BaMg2O3 (Immm) (+0.8% biaxial strain in the (100) plane) was studied in r2SCAN, where its strain-induced change in total energy equals 0.780 meV/atom and its mean in-plane stress σ$_{∥}$ (positive = tensile) equals 1.392 GPa.

tetragonal Y$_{2}$LuAlO (P4/mmm) (at 10 GPa) was studied in HSE06 (remark: without LO-TO splitting), where its highest optical phonon frequency at Γ equals 503 1/cm.

tetragonal mercury indium selenide (P$\bar{4}$2m) was studied in B1WC, where its theoretical E$_{g}$ (direct) equals 1.493 eV. When HgIn2Se4 (I-4) is measured, the band gap is 1.45 eV.

Within TM, cubic BaCaNiSbO$_{6}$ (F$\bar{4}$3m) is found to have a ΔH$_{f}$ of -2.02 eV atom⁻¹.